Calculated properties

Compound, Space group, Method, Remark, Result, lab value
germanium diiodide, Fd-3m, HSE06 hybrid DFT, -, calculated band-gap energy 2.89 eV, GeI2 (P-3m1): band gap 2.59 eV (optical measurement)
Zn2FeScO5, C2/m, r2SCAN+U, -, mean atomic volume 11.6 Å³ per atom, -
WReC2, P63/mmc, r2SCAN meta-GGA, -, mean atomic volume 10.2 Å³ per atom, -
Cu3InO6, P-3m1, r2SCAN meta-GGA, -, E_f -0.83 eV atom⁻¹, -
copper(II) metaarsenite, P42/mbc, r2SCAN+U+rVV10, -, E_f -1.20 eV atom⁻¹, -
PdV2S6, P-31m, r2SCAN meta-GGA, the magnetic order is undecided, largest atomic magnetic moment 1.10 Bohr magnetons; saturation magnetic polarisation Js 0.13 T; absolute spin polarisation at the Fermi level 97 %; E(lowest non-FM order) − E(FM) 4 meV per magnetic atom, -
MnCo2B2, P-3m1, r2SCAN meta-GGA, -, K0 183 GPa, -
Na3AcBi2Se4S2, C2/m, r2SCAN meta-GGA, -, K0 37 GPa, -
CrRuAl3, P3m1, r2SCAN meta-GGA, -, largest atomic magnetic moment 3.20 Bohr magnetons; saturation magnetic polarisation Js 0.00 T; absolute spin polarisation at the Fermi level 0.00 %; E(lowest non-FM order) − E(FM) -70 meV per magnetic atom, -
Ti3VO8, C222, G0W0 from HSE06, -, "smallest direct QP gap between same-spin bands from one-shot GW on HSE06 2.94 eV; CBM exchange splitting (G0W0, HSE06 starting point) 0.16 eV; G₀W₀(HSE06) fundamental gap 2.58 eV; valence band edge spin splitting (HSE06+G0W0) 1.46 eV", -
Co2HfSnO6, Ibca, r2SCAN+U+rVV10, -, calculated direct gap Eg^dir 2.35 eV, -
FePd7Be8, Pm-3m, r2SCAN meta-GGA, -, mean atomic volume 10.8 Å³ per atom, -
SrSc2O2, P4/mmm, r2SCAN meta-GGA, -, E_f -2.40 eV atom⁻¹, -
MnSb2Se5, P21/m, HSE06+D3, -, crystal density 5.75 g/cm^3, -
zircon-type scandium vanadate, I41/amd, r2SCAN meta-GGA, -, crystal density 3.78 g/cm^3; decomposition energy ΔEd (compound minus competing phases) -55 meV per atom; E_coh 6.48 eV atom⁻¹, "density 3600 kg/m³, or 3.6 g/cm³"
dihafnium silicide(013) surface, Pnma, r2SCAN meta-GGA, -, surface energy σ 2.05 J/m², -